DFT results

formula; space group; system; measured; theory; remark; result
IrCoNiAl3; P4mm, no. 99; point defect V_Ni^{0}, 24-atom supercell, referenced to the pure elements; -; r²SCAN; doubtful: it includes the strain energy of another functional's geometry; E_form 1.39 eV
yttrium orthoaluminate (YAlO3); R-3c, no. 167; -; YAlO3 (perovskite, Pnma): formation enthalpy = -1813.4 kJ/mol (298 K); GGA-PBEsol; -; formation energy per atom -3.41 eV per atom
WMoSe4; Pmma, no. 51; isolated sheet, 2 monolayers; bulk WMoSe4 (alloy, P63/mmc): smallest direct gap = 1.56 eV (optical absorption at room temperature); HSE06@PBE; -; calculated minimum direct band gap 1.784 eV
zinc-blende SiGe; -; (110) surface plane, H-terminated 9.8 Å slab; -; GGA-PBEsol; -; E_vac − E_VBM 4.49 eV
TiIrO4; P21/c, no. 14; -; -; GGA-PBE; -; mean density of states in a window of roughly ±0.4 eV centred on EF 0.457 states/eV per atom
wurtzite indium(III) nitride; P63mc, no. 186; (10-10) surface plane, film 6.1 angstroms in thickness; -; r²SCAN; -; E_vac − E_VBM 5.27 eV
příbramite (copper antimony diselenide); Pnma, no. 62; (010) surface plane, film 10.1 angstroms in thickness; CuSbSe2 (Pnma): ionisation energy = 4.88 eV (hydrazine solution-processed film); GGA-PBE; -; E_vac − E_VBM 4.93 eV
indium monotelluride (InTe); R3m, no. 160; -; InTe (tetragonal, I4/mcm): hole mass = 0.26 m_e; r²SCAN; -; harmonic mean of the directional hole effective masses 0.154 m₀
In5GaPAs5; Cm, no. 8; -; -; GGA-PBE; -; "calculated density 5.174 g/cm3; average nearest-neighbor distance 2.587 angstrom; unit cell dimension a 14.24 angstrom; b lattice parameter 4.297 angstrom; c-axis length 12.17 angstrom; lattice parameter β (conventional cell) 115.3 degrees"
Li2Si; R-3m, no. 166; point defect V_Si^{0}, supercell of 24 atoms, under silicon-rich conditions; -; SevenNet-l3i5 (machine-learned potential); -; E_form 0.84 eV
Nb2V2CN3; Imm2; (100) surface, 4.3 Å film; -; GGA-PBEsol; -; mean density of states in a window of roughly ±0.2 eV centred on EF 0.948 states/eV per atom
CdI2-type hafnium diselenide; -; isolated sheet, 1-layer slab; bulk HfSe2 (1T octahedral layered, P-3m1): band gap = 1.13 eV; HSE06@PBE; -; calculated band-gap energy 1.31 eV
aluminum diboride (AlB2); P6/mmm, no. 191; (11-20) surface plane, film 4.5 angstroms in thickness; -; GGA-PBEsol; -; specific surface energy 2.46 J m-2
MgCdZn4O6; Cm; (010) surface, 5.0 Å film; -; vdW-DF-cx; -; E_vac − E_VBM 6.38 eV
CdMnTe2; P-3m1, no. 164; -; -; GGA-PBE; not the ground state; softest optical mode frequency at q = 0 (negative if unstable) 57.81 cm^-1
Ti2CN; R-3m, no. 166; (10-10) surface plane, film 3.5 angstroms in thickness; -; r²SCAN; -; mean density of states in a window of roughly ±0.2 eV centred on EF 0.325 states/eV per atom